Calculated properties

* hexagonal Li3Sb (P63/mmc): rSCAN volume per atom 19.9 Å^3/atom; vs measured: volume = 19.88 Å³/atom (diffraction)
* LuPtGa2 (P4/mmm): vdW-DF-cx electronic density of states near the Fermi level (within about 0.2 eV) 0.482 states/eV per atom, Fermi velocity averaged over the Fermi surface 7.244 10⁵ m/s
* rock-salt TlI: r2SCAN+rVV10 density 6.504 g/cm³, mean nearest-neighbour distance 3.484 angstrom, length of lattice vector a 6.968 angstrom, smallest separation between any thallium atom and another atom 3.484 angstrom; vs measured: TlI (yellow rhombic, Cmcm): density = 7.1 g/cm³
* Sr2NiCoO6 (P4/mmm): SevenNet-0 (machine-learned potential) G_VRH 41.95 GPa, polycrystalline Young's modulus (Hill) 112.1 GPa, elastic tensor component C11 179.2 GPa, elastic tensor component C12 84.96 GPa, elastic tensor component C13 89.60 GPa, elastic tensor component C33 142.4 GPa